Calculated properties

Gd4IrIn (F-43m), 155Gd Mössbauer spectrum | r2SCAN meta-GGA | mean isomer shift δ with respect to a source in SmPd₃ 0.14 mm/s
K₂SnBr₄ (potassium tin bromide) (P2₁2₁2, orthorhombic) | r2SCAN+rVV10 | hull distance 11 meV per atom | cohesive energy 3.10 eV atom⁻¹ | calculated density 3.54 g/cm3 | ΔE_f with SOC -1.484 eV atom⁻¹
Hf₂SnSb₃ (hafnium tin antimonide) (P4̄m2, tetragonal) | r2SCAN meta-GGA | average volume per atom 23.8 Å³/atom
Rb₂Na(O₂)₄ (C2/m, monoclinic) | HSE06 hybrid DFT | calculated energy gap for one spin direction 5.43 eV
YPd₂B₂C (I4/mmm, tetragonal) | r2SCAN meta-GGA | average QTAIM atomic volume of Y 14.4 Å^3 | average QTAIM atomic volume of Pd 16.7 Å^3 | average QTAIM atomic volume of B 5.9 Å^3 | average QTAIM atomic volume of C 16.2 Å^3
Mg₂Pt₂Ge (magnesium platinum germanide) (C2/c, monoclinic) | r2SCAN meta-GGA | width of the energy range where the principal components of Re ε differ in sign 0.00 eV | average interband dielectric loss factor ε″ over the 800–2500 nm band 24
Sr2BiFeO6 (Fm-3m) | r2SCAN+U | net magnetization 0.00 Bohr magnetons per atom
Sc₂Te₃ (scandium telluride) (P2₁/m, monoclinic) | r2SCAN+rVV10 shifted to the HSE06 gap | long-wavelength index of refraction 3.26 | high-frequency relative permittivity 10.6 | n at 589 nm 3.79 | long-wavelength Δn 0.196 | Δn at 589 nm 0.149 | energy at which direct absorption first reaches 1 per micrometre 1.35 eV
β-CdP₂O₆ | r2SCAN + SOC | spin-orbit-induced spin splitting in the valence band 1 meV | conduction-band spin splitting 0.00 meV
Sr-Ag-Au-Ga compound Sr₂Ag₃AuGa₄ (P4̄m2, tetragonal) | r2SCAN meta-GGA | Ag 4d electron count per atom (filled states) 9.7 | centre of gravity of the occupied Ag 4d states with respect to the Fermi energy -5.30 eV | Au 5d electron count per atom (filled states) 9.6 | centre of gravity of the occupied Au 5d states with respect to the Fermi energy -4.93 eV | Ga 4s electron count per atom (filled states) 1.5 | centre of gravity of the occupied Ga 4s states with respect to the Fermi energy -6.18 eV
LiPt3B (P-62m) | r2SCAN meta-GGA | average volume per atom 13.8 Å³/atom [measured: volume 13.63 Å³/atom (diffraction)]
Cs2LaMg3F12 (R-3m) | r2SCAN meta-GGA | E_f -3.53 eV atom⁻¹